Calculated properties

monoclinic Fe3CoNi2 in C2/m by PBE → formation energy per atom 0.0 eV atom⁻¹
BiNbO2 in R-3m by rSCAN → N(E) within ~0.2 eV of EF 0.748 states/eV per atom, Fermi-surface average of vF 3.589 10⁵ m/s
orthorhombic Li2MnCl4 in Fmmm by MACE-MPA-0 (machine-learned potential) → G_VRH 21.22 GPa, Hill Young's modulus EH 52.90 GPa, ν (Hill average) 0.246, longitudinal sound velocity vl (polycrystalline) 5.038 km s⁻¹, S-wave velocity of the polycrystalline material 2.924 km s⁻¹, Debye temperature from elastic constants 355.1 K
tetragonal Pb2TiSnO6 in P4/mmm by PBE → C33 262.4 GPa, C44 80.99 GPa, ν (Hill average) 0.271, longitudinal sound velocity vl (polycrystalline) 5.560 km s⁻¹, S-wave velocity of the polycrystalline material 3.117 km s⁻¹, Debye temperature from elastic constants 433.9 K
rhombohedral Li2Mg3F8 in R-3m by rev-vdW-DF2 → formation energy per atom -3.4 eV atom⁻¹
NiCr2O4 in Fd-3m, +4.5% biaxial strain in the (001) plane by MACE-MPA-0 (machine-learned potential) → elastic strain energy 37.83 meV atom⁻¹, average in-plane stress (tensile positive) 12.31 GPa
trigonal Ag5InPO6 in P312 by LDA → average volume per atom 12 Å^3/atom
B1 HfN by PBEsol → C44 126.0 GPa, ν (Hill average) 0.254, longitudinal sound velocity vl (polycrystalline) 6.085 km s⁻¹, S-wave velocity of the polycrystalline material 3.493 km s⁻¹, Debye temperature from elastic constants 513.7 K; vs experiment: C44 = 150 GPa (295 K, neutron scattering), Poisson's ratio = 0.25 (cubic), Debye temperature = 291 K (NaCl type, 298 K, diffraction, X-ray Debye-Waller factors)